Calculated properties

compound & space group & case & functional & remark & result & lab value \\
\hline
Ba-Zn compound Ba$_{4}$Zn & I4/mmm & - & r²SCAN & - & zz component of the Zn electric-field-gradient tensor in its principal axis system 1.16 ×10²¹ V/m²; electric field gradient asymmetry η at the zinc nucleus 0.18; modulus of the zinc nuclear quadrupole coupling e²Qq/h 3.41 MHz; highest zero-field quadrupole resonance frequency of the Zn nuclei 1.02 MHz & - \\
Y-Au-Al compound YAuAl$_{2}$ & Cmcm & - & r²SCAN & - & zz component of the Au electric-field-gradient tensor in its principal axis system 10.9 ×10²¹ V/m²; electric field gradient asymmetry η at the gold nucleus 0.60; modulus of the gold nuclear quadrupole coupling e²Qq/h 144 MHz; highest zero-field quadrupole resonance frequency of the Au nuclei 76.3 MHz & - \\
potassium cadmium antimonide (KCdSb) & P4/nmm & point defect Mn$_{\mathrm{Cd}}$, under the most favorable growth conditions for the defect & r²SCAN+rVV10 with HSE06 band edges & - & formation energy at the VBM for charge state +1 0.63 eV; formation energy at the VBM for charge state 0 0.16 eV & - \\
ErIr3B2 & P6/mmm, no. 191 & - & HSE06 & - & undoped thermopower at 300 K with ∇T along a -2 μV/K; undoped thermopower at 600 K with ∇T along a -5 μV/K; undoped thermopower at 900 K with ∇T along a -9 μV/K; thermopower S (undoped, c direction, 300 K) -7 μV/K; thermopower S (undoped, c direction, 600 K) -12 μV/K; thermopower S (undoped, c direction, 900 K) -17 μV/K & - \\
potassium sodium gallium antimonide (K$_{6}$Na$_{3}$GaSb$_{4}$) & P6$_{3}$/mmc & point defect C$_{\mathrm{Sb}}$, Wyck. 6h, x/a = 0.48, y/b = 0.96, z/c = 0.25 & HSE06 & - & charge-state transition level (+2/+1) referenced to the VBM 0.36 eV; charge-state transition level (+2/+1) under the CBM 1.02 eV; charge-state transition level (+1/0) referenced to the VBM 0.57 eV; charge-state transition level (+1/0) under the CBM 0.81 eV; charge-state transition level (0/-1) referenced to the VBM 1.13 eV; charge-state transition level (0/-1) under the CBM 0.24 eV & - \\
In$_{0.5625}$Al$_{0.4375}$As$_{0.1875}$P$_{0.75}$Sb$_{0.0625}$/Ge heterostructure on a (110) GaAs substrate & - & - & HSE06+SOC & this method failed a lab check: barrier for electrons & barrier height for electrons going from In$_{0.5625}$Al$_{0.4375}$As$_{0.1875}$P$_{0.75}$Sb$_{0.0625}$ to Ge -0.136 eV & - \\
Ni4Ir2GaSi & P-4m2 & - & r²SCAN+SOC & - & m$_{orb}$(Ir) for M ∥ c 0.065 μ_B; m$_{orb}$(Ga) for M ∥ c -0.001 μ_B; m$_{orb}$(Si) for M ∥ c -0.002 μ_B; m$_{orb}$(Ir) for M ∥ a 0.065 μ_B; m$_{orb}$(Ga) for M ∥ a -0.005 μ_B; m$_{orb}$(Si) for M ∥ a -0.004 μ_B & - \\
orthorhombic Sc$_{2}$W$_{3}$O$_{12}$ & - & point defect Nb$_{\mathrm{W}}$, Wyckoff 8d, x = 0.14, y = 0.4, z = 0.38, optimal growth conditions for forming this defect & r²SCAN with HSE06 band edges & - & formation energy at the VBM for charge state +2 -0.07 eV; formation energy at the VBM for charge state 0 3.06 eV; formation energy at the VBM for charge state -1 4.34 eV & - \\
MnSnS2 & R-3m & - & r²SCAN+SOC & - & m$_{orb}$(Mn) for M ∥ c 0.002 μ_B; m$_{orb}$(Mn) for M ∥ a 0.002 μ_B & - \\
YAu2Zn9 & I41/amd & - & r²SCAN & - & zz component of the Au electric-field-gradient tensor in its principal axis system 11.6 ×10²¹ V/m²; electric field gradient asymmetry η at the gold nucleus 0.45; modulus of the gold nuclear quadrupole coupling e²Qq/h 153 MHz; highest zero-field quadrupole resonance frequency of the Au nuclei 79.2 MHz & - \\
Sr-Ir-In compound SrIrIn$_{3}$ & P2$_{1}$/m & - & r²SCAN & - & modulus of the iridium nuclear quadrupole coupling e²Qq/h 123 MHz; highest zero-field quadrupole resonance frequency of the Ir nuclei 61.7 MHz & - \\
TlRaIO$_{6}$ & P312 & - & r²SCAN & - & O c-axis RMS displacement at 298 K 0.131 Å; root-mean-square displacement of oxygen perpendicular to the c axis at 298 K 0.122 Å & - \\
PtGeS & Pca2$_{1}$ & - & GW (G0W0 from r²SCAN) & - & calculated band gap 1.3 eV & - \\
Pd-Au-Ga compound Pd$_{8}$AuGa$_{2}$ & C2/m & 197Au Mössbauer spectrum & r²SCAN & - & Au quadrupole splitting -0.50 mm/s; zz component of the Au electric-field-gradient tensor in its principal axis system -4.41 ×10²¹ V/m²; electric field gradient asymmetry η at the gold nucleus 0.69 & - \\
lanthanum zinc iodide (La$_{2}$Zn$_{2}$I) & R$\bar{3}$m & - & r²SCAN+rVV10 & - & magnetic moment per atom 0.0 Bohr magnetons per atom & - \\
scandium tin arsenide (Sc$_{5}$Sn$_{2}$As) & I4/mcm & - & r²SCAN & - & universal anisotropy index A^U 2.1 & - \\
hafnium gold indium carbide (Hf$_{4}$AuInC$_{2}$) & P$\bar{6}$m2 & 197Au Mössbauer spectrum & r²SCAN & - & Au quadrupole splitting -4.53 mm/s; zz component of the Au electric-field-gradient tensor in its principal axis system -42.7 ×10²¹ V/m²; electric field gradient asymmetry η at the gold nucleus 0.00 & - \\
Ni-Ir-Pt compound Ni$_{7}$IrPt$_{4}$ & P$\bar{3}$m1 & - & r²SCAN & - & ⟨q$_{Bader}$⟩(Ni) 0.25 e; ⟨q$_{Bader}$⟩(Ir) -0.30 e; ⟨q$_{Bader}$⟩(Pt) -0.36 e & - \\
CaAu3Al7 & R-3c & 197Au Mössbauer spectrum & r²SCAN & - & Au quadrupole splitting -1.22 mm/s; zz component of the Au electric-field-gradient tensor in its principal axis system -11.1 ×10²¹ V/m²; electric field gradient asymmetry η at the gold nucleus 0.50 & - \\
chalcostibite CuSbS2 & Pnma & on the r2SCAN+rVV10 structure & G0W0 from r²SCAN & - & calculated minimum vertical gap between the valence and conduction bands 1.62 eV & smallest direct gap = 1.41 eV (orthorhombic chalcostibite, powder, UV-VIS-NIR diffuse reflectance) \\
manganese cobalt gallium carbide (MnCo$_{2}$GaC) & P4/mmm & - & r²SCAN+SOC & - & MAE per unit volume 0.12 MJ/m³; magnetocrystalline energy 0.014 meV per magnetic atom & - \\
bismuth indium molybdenum oxide (Bi$_{3}$InMo$_{2}$O$_{12}$) & C2/c & point defect V$_{\mathrm{O}}$, Wyckoff position 8f (0.1, 0.04, 0.72) & HSE06 & further charges may be stable & charge-state transition level (+2/0) under the CBM 0.78 eV & - \\
Hf-Zr-Ir-In compound HfZr$_{2}$Ir$_{2}$In$_{3}$ & Amm2 & - & r²SCAN & - & zz component of the Ir electric-field-gradient tensor in its principal axis system 25.0 ×10²¹ V/m²; electric field gradient asymmetry η at the iridium nucleus 0.05; modulus of the iridium nuclear quadrupole coupling e²Qq/h 493 MHz; highest zero-field quadrupole resonance frequency of the Ir nuclei 246 MHz & - \\
Cu$_{2}$HgSiTe$_{2}$Se$_{2}$ & C2 & point defect H$_{\mathrm{i}}$ & HSE06 & - & charge-state transition level (+1/-1) referenced to the VBM 0.43 eV; charge-state transition level (+1/-1) under the CBM 0.40 eV & - \\
NiBi3 & Pnma & - & r²SCAN+rVV10 & - & universal anisotropy index A^U 0.25 & - \\
Mg-Ir-Pt compound Mg$_{2}$IrPt$_{9}$ & P4/mmm & - & r²SCAN+SOC & - & MAE per unit volume 3.79 MJ/m³; magnetocrystalline energy 4.3 meV per magnetic atom & - \\
HAsTeO$_{5}$ & P2$_{1}$/c & - & r²SCAN+rVV10 & - & one-dimensional rms displacement of H atoms at 298 K 0.156 Å; one-dimensional rms displacement of As atoms at 298 K 0.089 Å; one-dimensional rms displacement of Te atoms at 298 K 0.087 Å; one-dimensional rms displacement of O atoms at 298 K 0.117 Å & - \\
LiNbO3-type ZnTiO$_{3}$ & - & point defect V$_{\mathrm{Zn}}$ & r²SCAN with HSE06 band edges & - & no. of unpaired e⁻ (charge +1) 1; no. of unpaired e⁻ (charge 0) 0.00 & - \\
Y3Mn2Ni7 & R-3m & - & r²SCAN+SOC & - & m$_{orb}$(Mn) for M ∥ c 0.005 μ_B; m$_{orb}$(Mn) for M ∥ a 0.018 μ_B & - \\
Y-Al compound Y$_{3}$Al$_{2}$ & P4$_{2}$/mnm & - & r²SCAN & - & shortest Al–Al distance 2.76 Å; nearest-neighbour bond length d(Y–Al) 3.07 Å & - \\
cobalt copper antimonide (CoCuSb) & P4/nmm & - & r²SCAN & - & magnon stiffness 784 meV Å²; A$_{ex}$ 9.4 pJ/m & - \\
Ba-Sr-Pt-Au compound BaSrPtAu & P3m1 & - & r²SCAN & - & modulus of the gold nuclear quadrupole coupling e²Qq/h 641 MHz; highest zero-field quadrupole resonance frequency of the Au nuclei 320 MHz & - \\